Calculations on TaW5 (space group Cmmm) with HSE06 hybrid DFT yield a lowest optical-branch frequency at the BZ center (negative for an imaginary mode) of 156.7 cm^-1.
With HISS, we obtain for cubic Ta₃Ni (space group Pm3̄n) a shear modulus (VRH average) of 108.5 GPa, an isotropic Young's modulus in the Voigt–Reuss–Hill (VRH) scheme of 280.4 GPa, a C11 of 450.1 GPa, a C12 of 111.0 GPa, a C44 of 79.88 GPa and a max. Γ phonon freq. (computed cell) of 292.5 cm^-1.
Calculations on rhombohedral Ti₂Si₅C₇ (space group R3m) with PET-OMat-S+D3(BJ) (machine-learned potential) yield an atomic volume of 11 Å3/atom.
With HSE06 hybrid DFT, we obtain for Y2PdPtAu2Ag2 (space group C222) a formation energy of -0.7 eV atom⁻¹.
Calculations on tetragonal AlY₂Sc (space group P4/mmm) with DFT-LDA yield a calculated band gap of 0.0 eV.
With LDA (VWN), we obtain for L12 TiCo3 (space group Pm-3m) (-1.5% biaxial strain in the (001) plane) a total magnetic moment per atom of 0.0 μB/atom.
With r2SCAN meta-GGA, we obtain for trigonal TaTi₂SiC₄ (space group P3m1) an a-axis lattice constant of 3.284 angstrom, a unit-cell parameter c of 10.88 angstrom, a ρ of 5.768 g/cm^3 and a nearest-neighbor distance averaged over all atoms of 1.982 angstrom.
With r2SCAN meta-GGA, we obtain for Cu4Ni (space group C2/m) (on the lattice of Cu4Al) an electron-phonon resistivity at 300 K of 3 micro-ohm cm. When unstrained Cu0.8Ni0.2 (alloy, Fm-3m) is measured, the resistivity is 26 μΩ cm (295 K, as received).
Calculations on alpha-magnesium chloride (space group R3̄m) with SevenNet-l3i5+D3(BJ) (machine-learned potential) yield an atomic volume of 22 Å3/atom. In experiments on it, the volume is 21.88 Å³/atom (diffraction).
Calculations on LiLa2NbO6 (space group P21/c) (+4.5% shear strain between [001] and [010]) with PET-OMAD-S+D3(BJ) (machine-learned potential) yield a strain energy of 4.907 meV/atom and a τ of 2.708 GPa.
Calculations on monoclinic Ni₄NbWAl₆ (space group C2/m) (at the lattice parameters of Ti₄NbWAl₆) with optB86b-vdW yield a calculated band gap of 0.0 eV.
Calculations on orthorhombic Cd₅S₂Se₂Te (space group Imm2) with M08-SO yield a calculated band gap of 2.8 eV.
Calculations on monoclinic PZT 50/50 (space group Cm) (-3% equibiaxial strain in (010)) with DFT (PBEsol) (remark: without LO-TO splitting) yield a top zone-centre optical mode of 793 cm^-1.
Calculations on orthorhombic GaInNAs (space group Pmn2₁) (-3% equibiaxial strain in (001)) with optB88-vdW yield an atomic volume of 19 Å3/atom.
With MACE-MPA-0 (machine-learned potential), we obtain for rhombohedral Ti₃Se (space group R3̄c) an atomic volume of 19 Å3/atom.
With MACE-MPA-0 (machine-learned potential), we obtain for monoclinic YScInN₃ (space group P2/m) a shear modulus (VRH average) of 99.68 GPa, an isotropic Young's modulus in the Voigt–Reuss–Hill (VRH) scheme of 249.1 GPa, a Hill-averaged Poisson ratio of 0.249, a longitudinal acoustic velocity (polycrystalline average) of 6.987 km s⁻¹, a transverse wave speed c_T in a polycrystalline solid of 4.038 km s⁻¹ and a Debye temperature from elastic constants of 565.3 K.
With SCAN, we obtain for trigonal V₂Ru (space group P3̄m1) a formation energy of -0.4 eV atom⁻¹.
Calculations on rhombohedral SrGa₂P₂ (space group R3̄m) with r2SCAN50+SOC yield an atomic volume of 22 Å3/atom.
With DFT (PBEsol), we obtain for monoclinic niobium(V) oxide (space group C2/m) (+0.8% strain applied along the [100] axis) a strain energy of 0.117 meV/atom and a stress along the uniaxial loading direction (positive for tension) of 0.264 GPa.
Calculations on orthorhombic Ti₂HfSn (space group Cmcm) with HSE03 yield a calculated band gap of 0.0 eV.
Calculations on trigonal Pb₂SnS₂Te (space group P3̄m1) with r2SCAN meta-GGA yield a formation energy of -0.5 eV atom⁻¹.
With DFT-LDA, we obtain for triclinic CuAlCOCl₄ (space group P1̄) (-1% strain applied along the [100] axis) an atomic volume of 21 Å3/atom. In the lab, unstrained CuAlCOCl4 (P-1) shows a volume of 24.41 Å³/atom (298 K, diffraction).
With OFR2, we obtain for SrHfPd2 (space group P4/mmm) a formation energy of -0.6 eV atom⁻¹.
With r2SCAN meta-GGA, we obtain for trigonal Nb₂TiSiC₄ (space group P3m1) ([11̄00], [0001] shear strain component = +4.5%) a nearest-neighbor distance averaged over all atoms of 1.993 angstrom, a min. Nb–1NN distance of 2.056 angstrom and a distance from Nb to its farthest first-shell neighbor of 2.087 angstrom.
With r2SCAN meta-GGA, we obtain for TaAg2Cu3 (space group P4mm) (at 8 GPa) a density of states N(E) averaged over approximately E_F ± 0.2 eV of 0.477 states/eV per atom.
Calculations on monoclinic SrCa₂PbTe₂Se₂ (space group P2/m) with r2SCAN-L yield an atomic volume of 31 Å3/atom.
With DFT-LDA, we obtain for trigonal B₂Al₄P₅As (space group P3m1) an atomic volume of 18 Å3/atom.
Calculations on orthorhombic TiVNb₂O₈ (space group Immm) with PBEsol+SOC yield a calculated band gap of 0.0 eV.
Calculations on hexagonal tungsten monosulfide (space group P6̄m2) with DFT-LDA yield a density of states N(E) averaged over approximately E_F ± 0.2 eV of 0.808 states/eV per atom and a mean carrier speed at the Fermi energy of 6.022 10⁵ m/s.
Calculations on tetragonal CaGa₃Al (space group I4mm) (at 8 gigapascals) with r2SCAN-L yield a density of states N(E) averaged over approximately E_F ± 0.2 eV of 0.176 states/eV per atom.
Calculations on rhombohedral La₂TiTe (space group R3̄m) (at the lattice parameters of La₂IrTe) with r2SCAN meta-GGA yield a calculated band gap of 0.0 eV.
Calculations on orthorhombic NbZr₃C₂N₂ (space group Cmmm) with HSE06 hybrid DFT yield a density of states N(E) averaged over approximately E_F ± 0.2 eV of 0.275 states/eV per atom.